First-principles data

LAK predicts that Ca10Ge16B6O51 (Pba2, #32) has a calculated smallest valence-to-conduction band separation at the same k-point of 3.81 eV.
PBE0 predicts that Cs3Nb2AsSe11 (Cc, #9) (using the r2SCAN-rVV10 relaxed structure) has a calculated smallest valence-to-conduction band separation at the same k-point of 2.72 eV.
r2SCAN+D4 gives barium azide (P21/m, #11) a calculated smallest valence-to-conduction band separation at the same k-point of 4.25 eV.
G0W0 from HSE06 predicts that cubic double perovskite barium magnesium tungstate (at the r2SCAN geometry) has a calculated smallest valence-to-conduction band separation at the same k-point of 5.13 eV.
B3LYP gives Ag7AsS6 (P213) (on the r2SCAN structure) a calculated smallest valence-to-conduction band separation at the same k-point of 1.81 eV.
PBE0 predicts that cubic zirconium(IV) nitride (at the r2SCAN geometry) has a calculated smallest valence-to-conduction band separation at the same k-point of 2.26 eV. Measurements on it find a band gap of 1.6 eV (cubic Th3P4 type, direct; spectroscopy combined with theory, soft X-ray spectroscopy).
HSEsol gives B1 samarium monotelluride (explicit 4f valence electrons) a calculated smallest valence-to-conduction band separation at the same k-point of 0.55 eV. Experimentally, SmTe (Fm-3m) has a band gap of 0.63 eV.
HSEsol predicts that chromium trifluoride (R-3c, #167) has a calculated smallest valence-to-conduction band separation at the same k-point of 5.13 eV.
BEEF-vdW predicts that ZrCl4 (P2/c) has a calculated smallest valence-to-conduction band separation at the same k-point of 3.74 eV.
r2SCAN0 predicts that 1:2 ordered perovskite barium magnesium niobate has a calculated smallest valence-to-conduction band separation at the same k-point of 5.68 eV.
evGW0 predicts that antifluorite potassium telluride (using the r2SCAN-rVV10 relaxed structure) has a calculated smallest valence-to-conduction band separation at the same k-point of 4.32 eV.
LC-ωPBE predicts that β-GaS (P63/mmc) (on the r2SCAN+rVV10 structure) has a calculated smallest valence-to-conduction band separation at the same k-point of 7.61 eV. In the lab, it shows a smallest direct gap of 2.79 eV (powder, diffuse reflectance).
B3LYP gives Ba2V4Te3O18 (C2/c, #15) (at the r2SCAN geometry) (remark: it relaxed far from the starting structure) a calculated smallest valence-to-conduction band separation at the same k-point of 4.59 eV.
r2SCAN meta-GGA predicts that monoclinic tungstic oxide (P21/c, #14) has a calculated smallest valence-to-conduction band separation at the same k-point of 2.04 eV. As measured, WO3 (P21/c) has a smallest direct gap of 3.5 eV (direct optical gap, photoelectrochemical).
r2SCANh gives Co3O4 (Fd-3m) a calculated smallest valence-to-conduction band separation at the same k-point of 2.70 eV.
LAK gives K2AgIn3Se6 (C2/c, #15) a calculated smallest valence-to-conduction band separation at the same k-point of 1.72 eV.